At the DFT-r2SCAN level, the strontium chromium nickel arsenide SrCrNiAs2 [I-4m2, no. 119] shows a net magnetization of 0.40 μ_B/atom.

At the DFT-r2SCAN level, the copper technetium oxide CuTcO4 [Cmcm, no. 63] shows a m*_DOS (electrons) of 0.80 mₑ, an effective density of states in the conduction band at 300 K of 1.8e+19 cm⁻³, a gap to the next-higher conduction band of 0.23 eV, a m_h* of 1.7 mₑ, a valence-band density-of-states effective mass of 2.0 mₑ and a valence-band effective DOS at 300 K of 7.1e+19 cm⁻³.

According to DFT-r2SCAN, the zirconium ruthenium silicide Zr2RuSi2 [C2/m, no. 12] has an average QTAIM atomic volume of Zr of 14.9 Å³, an average QTAIM atomic volume of Ru of 19.5 Å³ and an average QTAIM atomic volume of Si of 17.8 Å³.

At the DFT-r2SCAN level, 119Sn Mössbauer spectroscopy of Ni-Au-Sn compound Ni3Au2Sn2 [R-3m, no. 166] shows a chemical isomer shift of tin relative to SnO2 or CaSnO3 of 1.61 mm/s, an electric quadrupole splitting at the tin nucleus of -1.12 mm/s, an EFG V_zz (Sn) of 13.5 ×10²¹ V/m² and an asymmetry parameter of the electric field gradient at Sn of 0.00.

According to DFT-r2SCAN, the Zn-In-Ga compound Zn6InGa8 [R-3, no. 148] has a formation enthalpy of 0.09 eV/atom.

At the DFT-r2SCAN level, CaMo2Ge2C [P4/mmm, no. 123] shows a ρλ along the worst axis of 49.8 ×10⁻¹⁶ Ω m².

According to DFT-r2SCAN, Ru2Zn2P [P4/mbm] has a closest Ru–P contact distance of 2.24 Å and a nearest-neighbour Zn–Zn distance of 2.53 Å.

According to DFT-r2SCAN, HfZr2 [Cmcm] has an imaginary part of the interband dielectric function at 0.5 eV of 29, an imaginary part of the interband dielectric function at 0.75 eV of 52, an imaginary part of the interband dielectric function at 1 eV of 42, an imaginary part of the interband dielectric function at 1.25 eV of 34, an imaginary part of the interband dielectric function at 1.5 eV of 35 and an imaginary part of the interband dielectric function at 2 eV of 29.

At the DFT-r2SCAN level, the holmium manganese carbide Ho10Mn13C18 [I-43m, no. 217] shows a nearest-neighbour C–C distance of 1.39 Å, a closest Mn–C contact distance of 1.86 Å, a nearest-neighbour Mn–Mn distance of 2.24 Å and a closest Ho–C contact distance of 2.48 Å.

At the DFT-r2SCAN level, HoZnSn2 [P4/nmm] (remark: metallic, and in good metals electrons carry most of the heat) shows a ratio of bulk modulus to shear modulus of 1.96, a longitudinal sound velocity of 3.69 km/s, a sound velocity v_T (shear mode) of 2.04 km/s, an average sound velocity of 2.27 km/s, a characteristic Debye temperature Θ of 238 K and a minimal lattice thermal conductivity (k_min) of 0.54 W/mK.

According to r2SCAN shifted to the HSE06 gap, the calcium titanium oxide Ca3Ti2O7 [Cmc2_1, no. 36] has a photon energy hν at the 1 per micron onset of direct absorption of 4.18 eV, a computed absorption onset relative to the band gap of 0.12 eV, a photon energy hν at the 10 per micron onset of direct absorption of 4.65 eV, an absorption coefficient at 589 nm from direct transitions of 0.00 per μm and a photovoltaic efficiency limit of a 0.5 μm film from direct optical transitions of 0.0 %.

At the r2SCAN+U shifted to the HSE06 gap level, MnFeTi(PO4)3 [R3c, no. 161] shows a refractive index at 589 nm (E ⊥ c) of 1.85 and a real part of the refractive index for E ∥ c at 589 nm of 1.87.

According to DFT-r2SCAN, TiVGeN [P-3m1, no. 164] has an average QTAIM atomic volume of Ti of 9.3 Å³, an average QTAIM atomic volume of V of 9.2 Å³, an average QTAIM atomic volume of Ge of 19.9 Å³ and an average QTAIM atomic volume of N of 10.7 Å³.

According to r2SCAN+rVV10, the lithium yttrium scandium telluride Li2YScTe4 [P2/m, no. 10] has a computed direct band gap with SOC of 0.70 eV.

At the r2SCAN shifted to the HSE06 gap level, SrEuH2Cl2 [P4mm, no. 99] shows a computed absorption onset relative to the band gap of 0.13 eV, a photon energy hν at the 10 per micron onset of direct absorption of 3.58 eV, an absorption coefficient at 589 nm from direct transitions of 0.00 per μm and a photovoltaic efficiency limit of a 0.5 μm film from direct optical transitions of 6.7 %.

At the DFT-r2SCAN level, the Ir-Pt-Ga compound IrPtGa2 [P4/mmm, no. 123] shows a total DOS at the Fermi energy calculated with SOC of 0.26 per eV per atom.

According to r2SCAN+rVV10, NpP2S6 [P4_2/m, no. 84] has a CBM effective mass of 6.50 mₑ.

According to DFT-r2SCAN, Zr3CoCu2 [Cmmm] has a density of states at the Fermi energy of 0.56 per eV per atom.

At the r2SCAN+rVV10 level, LaAcTh2Sb4 [P2/m] shows a cell volume per atom of 34.2 A^3/atom.

According to DFT-r2SCAN, HfNbRu2 [Fm-3m] has a dip position in the reflection spectrum of 740 nm and a reflectivity at the bottom of the spectral dip of 47 %.

According to DFT-r2SCAN, Zr2Ir3Si [R-3m] has a Re(ε) at 633 nm of 1.4 and an imaginary part of the dielectric function at 633 nm of 22.

According to DFT-r2SCAN, La3Rh4In2 [C2/m] has an occupation n_5d per La atom of 2.0, a La 5d-band center vs. E_F (occupied states) of -2.25 eV, an occupation n_4f per La atom of 0.2, a La 4f-band center vs. E_F (occupied states) of -1.72 eV, an occupation n_4d per Rh atom of 8.4 and a Rh 4d-band center vs. E_F (occupied states) of -2.15 eV.

According to DFT-r2SCAN, the Ba-Ag-In compound BaAgIn6 [P4/mmm, no. 123] has a modulus of rigidity of 19.7 GPa, a modulus of elasticity in tension of 51.6 GPa, a negative ratio of transverse to axial strain of 0.31, a density ρ of 6.98 g/cc, a bulk modulus (K) of 45.1 GPa and a universal anisotropy index A^U of 0.12.

According to r2SCAN+rVV10, C10H8O4 [C2/c, no. 15] has a cell volume per atom of 8.5 A^3/atom. Measurements on it find a volume of 9.23 Å³/atom (150 K, diffraction).